Calculated properties

Within PBE+D3(BJ), S substituting for Cl (site 4 of 4) in HfZrCl8 (P1) (1 in 24) is found to have a cell length a of 6.207 Å, a b-axis length of 6.342 Å, a c-axis lattice parameter of 7.345 Å, a mean dopant–neighbour distance over the 2 closest atoms of 2.586 Å and a lattice volume change on a per-atom basis of -0.297 %.
Within DFT-PBEsol, ThMnSe3 (Cmcm) (remark: not the ground state) is found to have a cell length a of 3.989 Å, a b-axis length of 12.30 Å and a c-axis lattice parameter of 9.261 Å. When it is measured, a = 4.03, b = 12.795, c = 9.288 Å (diffraction, on the paper's own axes).
A Ge atom occupying a Ga lattice site (Ge_Ga) in InGaSe3 (R3c) (12.5% Ge) was studied in DFT-PBE, where its cell length a equals 6.813 Å, its c-axis lattice parameter equals 18.40 Å, its mean dopant–neighbour distance over the 6 closest atoms equals 2.725 Å and its lattice volume change on a per-atom basis equals 0.541 %.
NbAs (I41md) was studied in DFT-r2SCAN, where its cell length a equals 3.458 Å, its c-axis lattice parameter equals 11.76 Å, its density ρ equals 7.929 g/cm³, its average nearest-neighbor distance equals 2.623 Å and its avg. distance from As to its 6 NNs equals 2.627 Å. Experiment gives it a = 3.453, c = 11.672 Å and a density of 7.93 g/cm³ (tetragonal).
GaInAsSb (P3m1) was studied in DFT-PBE, where its cell length a equals 4.385 Å and its c-axis lattice parameter equals 21.52 Å.
Within DFT-PBEsol, MgAl3 (Cmmm) is found to have a cell length a of 5.825 Å, a b-axis length of 8.181 Å and a c-axis lattice parameter of 2.938 Å.
TiNbCN (R3m) was studied in DFT-PBE, where its cell length a equals 3.087 Å, its c-axis lattice parameter equals 15.26 Å, its density ρ equals 6.598 g/cm³, its average nearest-neighbor distance equals 2.165 Å and its shortest nearest-neighbor distance equals 2.134 Å.
Within DFT-r2SCAN, a N atom occupying a C lattice site (N_C) in TiNbC2 (R-3m) (1 in 14) is found to have a cell length a of 3.116 Å, a c-axis lattice parameter of 15.25 Å, a mean dopant–neighbour distance over the 6 closest atoms of 2.217 Å and a lattice volume change on a per-atom basis of -0.368 %.
TiSSe (P3m1) was studied in PBE+D3(BJ), where its cell length a equals 3.418 Å, its c-axis lattice parameter equals 5.744 Å, its density ρ equals 4.541 g/cm³, its average nearest-neighbor distance equals 2.449 Å and its mean layer spacing equals 5.744 Å.
Within DFT-r2SCAN, stannite Cu2CdSnS4 is found to have a cell length a of 5.582 Å and a c-axis lattice parameter of 10.88 Å. When it is measured, a = 5.586, c = 10.83 Å (298 K).
Li4GeS3O (Cmc2_1) was studied in DFT-PBE, where its cell length a equals 9.502 Å, its b-axis length equals 8.784 Å and its c-axis lattice parameter equals 7.120 Å.
jadeite (NaAlSi2O6) (C2/c) was studied in DFT-PBE, where its cell length a equals 9.563 Å, its b-axis length equals 8.665 Å and its c-axis lattice parameter equals 5.292 Å. Experimentally, it has a = 9.428, b = 8.565, c = 5.226 Å (single crystal, single-crystal X-ray diffraction, on the paper's own axes).
TiHf2Si6 (C222) was studied in DFT-PBEsol, where its cell length a equals 4.822 Å, its b-axis length equals 8.431 Å and its c-axis lattice parameter equals 6.724 Å.
A Bi atom occupying a Sn lattice site (Bi_Sn) (site 1 of 2) in PdAuSn8 (C2) (1 in 24) was studied in DFT-PBEsol, where its cell length a equals 6.540 Å, its b-axis length equals 11.51 Å, its c-axis lattice parameter equals 6.474 Å, its mean dopant–neighbour distance over the 4 closest atoms equals 3.016 Å and its lattice volume change on a per-atom basis equals 0.629 %.
Within DFT-PBEsol, a Cd atom occupying a Ga lattice site (Cd_Ga) (site 2 of 2) in BaGa2 (P4/nmm) (1 in 16) is found to have a cell length a of 4.612 Å, a c-axis lattice parameter of 7.691 Å, a mean dopant–neighbour distance over the 4 closest atoms of 2.811 Å and a lattice volume change on a per-atom basis of 1.132 %.
Sn3Ge5 (R3) was studied in DFT-PBE, where its cell length a equals 10.38 Å and its c-axis lattice parameter equals 6.522 Å.
Within DFT-PBEsol, a Mn atom occupying a Fe lattice site (Mn_Fe) (8-fold site) in xifengite (Fe5Si3) (1 in 20) is found to have a cell length a of 6.624 Å, a c-axis lattice parameter of 4.629 Å, a mean dopant–neighbour distance over the 8 closest atoms of 2.344 Å and a lattice volume change on a per-atom basis of 0.315 %.
NiSiAs (F-43m) was studied in DFT-PBEsol, where its cell length a equals 5.627 Å.
A N atom occupying a C lattice site (N_C) (site 1 of 2) in Si7C4Ge3 (Imm2) (12.5% N) was studied in DFT-PBEsol, where its cell length a equals 3.051 Å, its b-axis length equals 25.77 Å, its c-axis lattice parameter equals 4.843 Å, its mean dopant–neighbour distance over the 4 closest atoms equals 1.906 Å and its lattice volume change on a per-atom basis equals -1.331 %.
Within DFT (LDA), a Sb atom occupying a Si lattice site (Sb_Si) (site 4 of 5) in Sn3Si5 (R3m) (under +1.6% of biaxial strain in the (0001) plane, 1 in 20) is found to have a cell length a of 4.182 Å, a c-axis lattice parameter of 40.11 Å, a mean dopant–neighbour distance over the 4 closest atoms of 2.675 Å and a lattice volume change on a per-atom basis of 0.272 %.
Within DFT-PBE, PbRe2O6 (R-3m) is found to have a cell length a of 10.61 Å and a c-axis lattice parameter of 11.31 Å. Measurements on PbRe2O6 (R-3m) find a = 10.37, c = 11.118 Å (rhombohedral phase I, 300 K, hexagonal setting, powder XRD).
WMoTe4 (P2_1/m) was studied in PBE+D3(BJ), where its cell length a equals 6.297 Å, its b-axis length equals 3.484 Å, its c-axis lattice parameter equals 13.41 Å and its β (conventional cell) equals 93.51 deg.
Within DFT-PBE, rock-salt NaCl is found to have a cell length a of 5.679 Å, a density ρ of 2.119 g/cm³, an average nearest-neighbor distance of 2.839 Å and a shortest nearest-neighbor distance of 2.839 Å. In experiments on it, a = 5.63 Å (X-ray diffraction) and the density is 2.16 g/cm³ (halite, 298 K).
Nb substituting for Ta in TaMoS2Se2 (P3m1) (1 in 4) was studied in PBE+D3(BJ), where its cell length a equals 3.289 Å, its c-axis lattice parameter equals 12.35 Å, its mean dopant–neighbour distance over the 6 closest atoms equals 2.518 Å and its lattice volume change on a per-atom basis equals -0.120 %.
A film with its surfaces parallel to the (001) planes of YbSi (about 8 Å thick) was studied in DFT-PBEsol, where its cell length a equals 4.426 Å, its b-axis length equals 10.53 Å, its average nearest-neighbor distance equals 2.712 Å and its distance between the outermost atomic planes equals 6.127 Å.
Within DFT-PBEsol, Sb substituting for Te in HgTe (P3221) (under +2.25% of biaxial strain in the (0001) plane, 1 in 12) is found to have a cell length a of 4.613 Å, a c-axis lattice parameter of 9.895 Å, a mean dopant–neighbour distance over the 2 closest atoms of 2.711 Å and a lattice volume change on a per-atom basis of -0.854 %.
In3GaS6 (R3) was studied in DFT-PBEsol, where its cell length a equals 6.463 Å and its c-axis lattice parameter equals 17.33 Å.
A N atom occupying an O lattice site (N_O) (site 1 of 2) in Ti3NiO6 (R3) (16.7% N) was studied in DFT-PBE, where its cell length a equals 5.081 Å, its c-axis lattice parameter equals 14.12 Å, its mean dopant–neighbour distance over the 4 closest atoms equals 1.954 Å and its lattice volume change on a per-atom basis equals 0.770 %.
Within DFT-r2SCAN, a C atom occupying a N lattice site (C_N) (next to 3 Al and 1 Ga) in InGa3Al2N6 (Cm) (1 in 18) is found to have a cell length a of 11.88 Å, a b-axis length of 3.227 Å, a c-axis lattice parameter of 7.665 Å, a mean dopant–neighbour distance over the 4 closest atoms of 1.979 Å and a lattice volume change on a per-atom basis of 0.942 %.
An Au atom occupying a Pt lattice site (Au_Pt) in PtNiSi2 (P4mm) (12.5% Au) was studied in DFT-PBEsol, where its cell length a equals 3.276 Å, its c-axis lattice parameter equals 4.858 Å, its mean dopant–neighbour distance over the 6 closest atoms equals 2.542 Å and its lattice volume change on a per-atom basis equals 0.839 %.
PdNb2S6 (C2/m) was studied in PBE+D3(BJ), where its cell length a equals 11.55 Å, its b-axis length equals 3.233 Å, its c-axis lattice parameter equals 9.797 Å, its density ρ equals 4.847 g/cm³, its average nearest-neighbor distance equals 2.398 Å and its β (conventional cell) equals 114.8 deg.
Within DFT-r2SCAN, a P atom occupying a Se lattice site (P_Se) in a sheet of In2SeS (1 in 9) is found to have a cell length a of 3.971 Å, a distance between the outermost atomic planes of 5.231 Å, a mean dopant–neighbour distance over the 3 closest atoms of 2.504 Å and a ΔA_atom/A_atom of 0.585 %.